| Crystal | Symmetry | Case | Method | Remark | Result | observed |
|---|---|---|---|---|---|---|
| Y3LuNi4Sb4 | P-43m | - | DFT-PBEsol | - | shear modulus (Hill average) 63.72 GPa; Young's modulus (Hill average) 158.5 GPa; highest zone-centre vibration of the computed cell 212.0 cm⁻¹; energy of mixing from YNiSb and LuNiSb in the F-43m structure 1.835 meV/atom; Poisson's ratio (Hill average) 0.243; longitudinal speed of sound in a polycrystal 4.870 km/s | - |
| SnGe3S2Se2 | R3m | -0.5% biaxial strain in the (0001) plane | DFT-PBEsol | - | lowest optical phonon at the zone centre (negative if imaginary) 53.73 cm⁻¹ | - |
| carborundum | Imm2 | -1.6% biaxial strain in the (100) plane | GW (G0W0@r2SCAN) | - | calculated smallest direct gap 2.477 eV | unstrained SiC (cubic, F-43m): smallest direct gap 6.0 eV (300 K) |
| AlB3N4 | P-43m | -1.5% uniaxial strain along [111] | DFT (LDA) | - | energy relative to the unstrained cell 3.580 meV/atom; uniaxial stress, positive in tension -10.79 GPa | - |
| GaSbO4 | P21/c | - | DFT-r2SCAN | - | lowest optical phonon at the zone centre (negative if imaginary) 131.1 cm⁻¹; mean electronic relative permittivity 4.074; long-wavelength refractive index (mean over directions) 2.018 | - |
| ordered In0.2Ga0.8N | Imm2 | - | PET-OMat-S (machine-learned potential) | - | bulk modulus 153 GPa | - |
| CsLiZrBr4Cl2 | C2 | - | rev-vdW-DF2 | doubtful | hole mass (harmonic mean over directions) 4.178 m_e | - |
| Cu2HgSiSeS2Te | Cm | -1.5% uniaxial strain along [100] | DFT-PBEsol | - | energy relative to the unstrained cell 1.434 meV/atom; uniaxial stress, positive in tension -1.411 GPa | - |
| Ir5Tl | Cmmm | - | DFT-r2SCAN | - | formation energy 0.34 eV per atom | - |
| CaMg3Se4 | Cm | at 3 GPa | HSEsol | - | volume 24.4 Å³ per atom | - |
| Zr2N | P4_2/mnm | - | DFT-r2SCAN | - | density of states within about 0.2 eV of the Fermi level 0.447 states/eV per atom; Drude plasma energy (mean over directions) 4.005 eV; Drude plasma energy (in the basal plane) 3.175 eV; Drude plasma energy (along c) 5.289 eV; resistivity times mean free path, ρλ (mean over directions) 14.92 10⁻¹⁶ Ω m²; resistivity times mean free path, ρλ (in the basal plane) 23.50 10⁻¹⁶ Ω m² | - |
| ZrPtPdIn | F-43m | - | HSE03 | - | lowest optical phonon at the zone centre (negative if imaginary) 60.43 cm⁻¹ | - |
| HfRh3B | Pm-3m | - | DFT-r2SCAN | without LO-TO splitting | highest zone-center phonon 564 cm⁻¹ | - |
| Pb2MgS3 | P-3m1 | - | DFT (LDA) | - | hole mass (harmonic mean over directions) 0.204 m_e | - |
| In4NPSbAs | I-4 | - | PET-OMat-S (machine-learned potential) | without LO-TO splitting | highest zone-center phonon 448 cm⁻¹ | - |
| HfZrPtS6 | P3m1 | +2.25% biaxial strain in the (0001) plane | PET-OMAD-S+D3(BJ) (machine-learned potential) | - | lowest optical phonon at the zone centre (negative if imaginary) 34.26 cm⁻¹ | - |
| Ag2PbSiS2Se2 | C2 | - | DFT-PBEsol | without LO-TO splitting | highest zone-center phonon 497 cm⁻¹ | - |
| Ni7Ge | Fm-3m | - | HSE12 | doubtful | lowest optical phonon at the zone centre (negative if imaginary) 130.5 cm⁻¹ | - |
| NbFeP | F-43m | on the lattice of NbFeAs | DFT-r2SCAN | - | mean distance to the nearest neighbour 2.452 Å; mean distance from the P site to its 4 nearest neighbours 2.452 Å | - |
| ZrTa7 | P4/mmm | - | r2SCAN+rVV10 | - | volume 18.4 Å³ per atom | - |
| Sr2Li2HfSe5 | C2/m | - | DFT-PBEsol | - | volume 23.6 Å³ per atom | - |
| MgYAuAg | F-43m | - | PET-OMAD-S (machine-learned potential) | - | longitudinal speed of sound in a polycrystal 3.580 km/s; transverse speed of sound in a polycrystal 1.631 km/s; elastic Debye temperature 201.2 K | - |
| Pb6S5 | C2/m | +2% biaxial strain in the (001) plane, other dimensions held | DFT-r2SCAN | - | calculated band gap 0.00 eV | - |
| ordered LiCl0.5Br0.5 | R-3m | - | DFT (LDA) | - | calculated band gap 5.18 eV | - |
| Sr2ZnCd3Al2Si2 | C2 | - | PET-OMat-S (machine-learned potential) | - | lowest optical phonon at the zone centre (negative if imaginary) 65.78 cm⁻¹ | - |
| HfGeO4 | I41/amd | - | PET-OMAD-S (machine-learned potential) | - | bulk modulus 210 GPa | HfGeO4 (I41/a): bulk modulus 242 GPa |
| Heusler TaRu2Al | Fm-3m | - | WC | - | volume 14.5 Å³ per atom | - |
| Na2BrF | P4/mmm | - | DFT-PBEsol | - | highest zone-centre vibration of the computed cell 270.3 cm⁻¹ | - |
| antimony mononitride | C2/m | - | r2SCANh | - | calculated band gap 1.88 eV | - |
| rock salt strontium monoxide | - | +2.4% shear strain between [001] and [110] | PET-OMAD-S (machine-learned potential) | without LO-TO splitting | highest zone-center phonon 199 cm⁻¹ | unstrained SrO (Fm-3m): highest zone-centre phonon 227 cm⁻¹ (infrared dielectric response) |
| zircon-type lutetium vanadate | I4_1/amd | -1.2% uniaxial strain along [001] | DFT-PBEsol | - | static dielectric constant 11.5 | - |
| gallium(III) antimonide | R-3m | -2% uniaxial strain along [0001] | DFT-r2SCAN | - | energy relative to the unstrained cell 3.730 meV/atom; uniaxial stress, positive in tension -2.055 GPa | - |